Calculated properties

orthorhombic bromine(III) fluoride in Cmc21, orthorhombic / LDA (remark: doubtful: it relaxed to a cell whose proportions differ from the given one's by over 8%) / volume per atom: 13.9 Å³/atom [measured: volume 16.07 Å³/atom (diffraction)]
tetragonal strontium hafnium oxide in P4mm, tetragonal / HSE06@PBE / calculated direct band gap: 5.886 eV [measured: SrHfO3 (Pnma): band gap 6.1 eV (film, spectroscopic ellipsometry)]